Compound	Space group	lab value	Theory	Remark	Result
Mg13Zn5Te6O36	P1	-	r2SCAN	-	volume 11.1 Å3/atom
Ca2Nb2O7	Cc	Ca2Nb2O7 (phase not stated): density = 4.39 g/cm³	r2SCAN	-	mass per unit volume 4.41 g/cm3; E_hull (compound itself excluded from the hull) 39 meV per atom; cohesive energy Ec 6.52 eV atom⁻¹
CsBaLuF6	R3	-	r2SCAN	-	mass per unit volume 4.48 g/cm3; E_hull (compound itself excluded from the hull) 85 meV per atom; cohesive energy Ec 5.32 eV atom⁻¹
SrIn2O4	Fd-3m	-	r2SCAN	-	average electron effective mass 0.31 mₑ
Bi3TeBr7	P-3m1	-	HSE06+D3	-	formation energy -0.67 eV atom⁻¹
Cu2GeS3	Imm2	Cu2GeS3 (Cc): formation enthalpy = -213.7 kJ/mol (298 K, EMF)	HSE06	-	formation energy -0.43 eV atom⁻¹
Sc4Ir7Si6	Im-3m	-	PBEsol, quasi-harmonic to first order	-	average αL (PBEsol, 300–1000 K) 8.2 ppm/K; mean linear thermal expansivity at 300 K calculated with the PBEsol functional 7.6 ppm/K; average Grüneisen parameter at 300 K (PBEsol) 1.85; isochoric thermal pressure coefficient at 300 K calculated with the PBEsol functional 4.66 MPa/K
Sr2CaSi3P6	I-42d	-	r2SCAN+rVV10	-	formation energy -0.82 eV atom⁻¹
Ac2Hf3O9	P-3c1	-	HSE06	-	calculated Eg 5.59 eV
NaPdH	Cmcm	-	r2SCAN	-	net spin moment 0.00 μB per atom
LuRh2As2	I4/mmm	-	r2SCAN	-	mass per unit volume 10.27 g/cm3; E_hull (compound itself excluded from the hull) 199 meV per atom; cohesive energy Ec 4.98 eV atom⁻¹; density of states at the Fermi level 0.43 per eV per atom
LiBePO4	Pnn2	-	r2SCAN+rVV10	-	net spin moment 0.00 μB per atom
NaCaBi	P4/nmm	-	HSE06	-	calculated Eg 1.05 eV
NaAlO2	I-42d	-	evGW0 from r2SCAN	-	smallest direct gap from eigenvalue self-consistent GW0 8.17 eV
AuAlO2	I-4m2	-	vdW-DF-cx	-	formation energy -1.80 eV atom⁻¹
Nd2TiN2S2	Fmm2	-	r2SCAN	4f levels left out	calculated Eg 1.02 eV
Sc3P2	Pnma	-	r2SCAN	-	net spin moment 0.00 μB per atom
La4BiO4(SO4)(OH)S2	Pm	-	r2SCAN	-	net spin moment 0.00 μB per atom
ScPO4	Cmcm	ScPO4 (I41/amd): optical gap = 7.0 eV (single crystal, excitonic)	r2SCAN	-	calculated Eg 3.99 eV
LiHf2VN4	I-4m2	-	PBEsol	-	volume 10.1 Å3/atom
ScZrInN	P-6m2	-	r2SCAN	-	net spin moment 0.00 μB per atom
PdAu	I4_1/amd	-	phonons alone in r2SCAN, at 300 K	-	electronic mean free path ℓ at T = 300 K calculated with r²SCAN 55.8 nm
Cs3BAs2	C2/c	-	DD-r2SCANH with spin-orbit coupling	-	DD-r2SCANH minimum direct gap minus fundamental gap 0.05 eV
MgPtSi	Pnma	-	PBE	-	mass per unit volume 8.39 g/cm3; E_hull (compound itself excluded from the hull) -72 meV per atom; cohesive energy Ec 4.59 eV atom⁻¹; density of states at the Fermi level 0.31 per eV per atom
Rb3KPd2O4	C2	-	HSE06	-	calculated Eg (direct) 3.24 eV
PbSnI4	Pmm2	-	HSE06+D3	-	volume 40.3 Å3/atom
Mg2PtTe2I4	P-3m1	-	r2SCAN	or more	electron effective mass in the heaviest direction 50 mₑ
ordered KIn0.5Al0.5S2	I-4	-	r2SCAN	-	mass per unit volume 2.68 g/cm3; E_hull (compound itself excluded from the hull) 44 meV per atom; cohesive energy Ec 3.74 eV atom⁻¹
wurtzite-stannite Cu2CdSiSe4	-	-	r2SCAN+rVV10	-	low-frequency dielectric constant 10.5
NaLaZrO4	Pnma	-	r2SCAN	-	volume 14.0 Å3/atom
TlInSe2	R3m	-	r2SCAN+rVV10	-	formation energy -0.65 eV atom⁻¹
WAlB	Cmcm	-	r2SCAN	-	mass per unit volume 10.65 g/cm3; E_hull (compound itself excluded from the hull) -19 meV per atom; cohesive energy Ec 6.24 eV atom⁻¹; density of states at the Fermi level 0.19 per eV per atom